ScTlTe2 (R-3m): theory against experiment

Lattice constant c: calculated: r2SCAN 24.33 Å; PBE 24.43 Å | measured: 24.099 Å (powder)
Lattice constant a: calculated: PBE 4.272 Å; r2SCAN 4.259 Å | measured: 4.213 Å (powder)